Computed values

| crystal | symmetry | case | theory | remark | calculated energy band gap [eV] | expt. |
|---|---|---|---|---|---|---|
| rhombohedral Pb3SnSe4 | No. 166 | - | HSE06 hybrid DFT | - | 0.49 | - |
| monoclinic C10H2F2O2S2 | No. 15 | - | r2SCAN+rVV10 | - | 1.14 | - |
| tetragonal aluminium orthovanadate | No. 141 | - | HSE06 hybrid DFT | - | 4.48 | - |
| YLuTi2O6 | P-3m1 | on the lattice of YLuAl2O6 | HSE06 hybrid DFT | doubtful: a missing or small moment may come from starting with too little spin, or none | 0.00 | - |
| hexagonal LaYNi4Ga2 | No. 187 | - | HSE06 hybrid DFT | - | 0.00 | - |
| orthorhombic Mg2Cd2ZnSe5 | No. 44 | at the lattice parameters of Mg2Cd2ZnS5 | r2SCAN0 | - | 3.87 | - |
| monoclinic Nb8Co4SnSb3 | No. 8 | under biaxial strain of -3.6% in the (100) plane | r2SCAN+SOC | - | 0.00 | - |
| triclinic CuMnO2 | No. 2 | - | MS2 | - | 1.09 | - |
| monoclinic PbCd4S3Se2 | No. 12 | - | HSE06 hybrid DFT | - | 1.02 | - |
| B2 TiPd | No. 221 | - | SCAN | - | 0.00 | - |
| N | C2/m | at 0.5 GPa | DD-RSH-CAM | - | 14.94 | N2 (Pa-3): optical gap 8.5 eV (film, 6 K, VUV absorption) |
| monoclinic Pd5Ni | No. 12 | - | r2SCAN meta-GGA | - | 0.00 | - |
| Co2Ag2GaSb | P-6m2 | - | r2SCAN meta-GGA | - | 0.00 | - |
| tetragonal AZTS | No. 121 | - | r2SCAN meta-GGA | - | 0.67 | - |
| trigonal Cd5ZnS3Se3 | No. 156 | under biaxial strain of -1.5% in the (10-10) plane | HSE06@PBE | - | 1.52 | - |
| orthorhombic phosphorus(III) fluoride | No. 40 | - | QSGW | - | 11.26 | - |
| tetragonal CaMgNiGa2 | No. 123 | under 3 GPa | HSE06 hybrid DFT | - | 0.00 | - |
| triclinic copper(II) metavanadate | No. 2 | uniaxial [001] strain of +1% | HSE06 hybrid DFT | - | 3.52 | - |
| trigonal Ag2V2TiSe6 | No. 162 | - | HSE06 hybrid DFT | - | 0.00 | - |
| rhombohedral Zn6S3Se2Te | No. 160 | shear strain of +3% between the [0001] and [1-100] directions | HSE06 hybrid DFT | - | 1.25 | - |
| Ge5Se7 | C2/m | +2% uniaxial strain along [100] | DFT-LDA | - | 0.00 | - |
| α-molybdic anhydride | - | under biaxial strain of +0.8% in the (100) plane | HSE06 hybrid DFT | - | 3.34 | unstrained MoO3 (orthorhombic alpha-MoO3, Pnma): band gap 3.2 eV |
| trigonal In3Al2BP6 | No. 156 | under 4.5 GPa | HSE06 hybrid DFT | - | 0.63 | - |
| 6R-TaS2 | R3m | -3% biaxial strain in the (0001) plane | r2SCAN+D3(BJ) | - | 0.00 | - |